- Cd2SSe (P3m1), (11-20) surface, 4.2 Å film: HSE06@PBE ionization potential 6.6 eV
- alpha-magnesium hydride(0 0 1) slab, 4.5 Å thick: PBEsol ionization potential 4.9 eV
- B1 rubidium fluoride(0 0 1) slab, 8.6 Å thick: PBEsol ionization potential 5.8 eV
- Ge2SSe (P21/m), two-dimensional crystal, number of layers: 3: LDA ionization potential 4.9 eV [lab value: Ge2SSe (alloy, Pnma): ionisation energy 5.6 eV (XPS)]
- ilmenite-type lithium niobate(0001) slab (R-3), 9.5 Å thick: r²SCAN+rVV10 ionization potential 7.0 eV
- SnSe2, sheet: PBEsol ionization potential 5.9 eV
- CsNa2BO3(1 0 0) slab (Pmmn), 5.9 Å thick: HSE06@PBE ionization potential 4.1 eV
- rutile-type CaBr2 (P42/mnm), (001) surface, 4.4 Å film: PBEsol ionization potential 7.2 eV